First-principles data

Task: estimate the rVV10 result for trigonal GeSbScSe5Sn (P3m1) (ε_biax = +2% in the (0001) plane).
Answer: cell volume per atom 26.8 A^3/atom

Task: estimate the DFT-PBEsol result for cubic Ag3SbTe4 (Pm-3m).
Answer: arithmetic mean of the Voigt and Reuss shear moduli 17.64 GPa, Young's modulus (Voigt–Reuss–Hill average) 48.73 GPa, stiffness matrix element C11 154.0 GPa, stiffness matrix element C12 25.80 GPa and stiffness matrix element C44 4.39 GPa

Q: What does rSCAN give for cadmium telluride (uniaxial [001] strain of +2.4%)?
A: The wavenumber of the lowest-lying optical phonon at the Brillouin zone centre (negative if imaginary) is 134.5 cm⁻¹.

Task: estimate the PBE+D3(BJ) result for NbS2 (P-3m1) (remark: without LO-TO splitting).
Answer: ω_max(Γ) 406 cm⁻¹
When NbS2 (3-layer polytype, R3m) is measured, the highest zone-centre phonon is 450 cm⁻¹ (Raman spectroscopy).

Task: estimate the LDA (VWN) result for tetragonal IInPSc (P4mm) (under 3 GPa pressure).
Answer: calculated band-gap energy 0.00 eV

Q: What does optB88-vdW give for cubic Au3Zn (Pm-3m)?
A: The cell volume per atom is 17.4 A^3/atom.
Experiment gives Au3Zn (Cmce) a volume of 16.26 Å³/atom (diffraction).

Q: What does MS2 give for hexagonal BiS4V (P-6m2) (nonmagnetic calculation) (remark: doubtful)?
A: The DOS within ~0.4 eV of EF is 0.678 states/eV per atom.

Task: estimate the DFT-PBE result for MgCdZn2S4 (Pm) (+1.5% biaxial strain in the (001) plane).
Answer: cell volume per atom 22.7 A^3/atom

Task: estimate the EAM (force field) result for monoclinic AuNi (C2/m) (ε_biax = -1% in the (100) plane).
Answer: energy relative to the unstrained structure 2.151 meV/atom and mean biaxial stress (tension positive) -2.515 GPa

Q: What does DFT-PBEsol give for CaLaNi2O6 (Fm-3m)?
A: The max. atomic spin moment ms is 0.313 Bohr magnetons.

Task: estimate the AM05 result for tetragonal Ag2AlInTe4 (I-4).
Answer: direction-averaged hole mass mh (harmonic mean) 0.198 m₀

Q: What does DFT-PBEsol give for orthorhombic N2NbV (Pmm2)?
A: The DOS within ~0.4 eV of EF is 0.178 states/eV per atom.

Task: estimate the DFT-PBE result for trigonal AlAsGaN (P3m1).
Answer: cell volume per atom 17.2 A^3/atom

Q: What does DFT (LDA) give for CuSn5O6 (P4mm) (+2.4% biaxial strain in the (001) plane)?
A: The cell volume per atom is 16.4 A^3/atom.

Q: What does GFN1-xTB (tight binding) give for AlB6N7 (Fmm2) (at 1 GPa)?
A: The calculated band-gap energy is 3.18 eV.

Q: What does DFT-r2SCAN give for triclinic Li2NiO8W2 (P-1)?
A: The net spin moment is 0.00 μB/atom.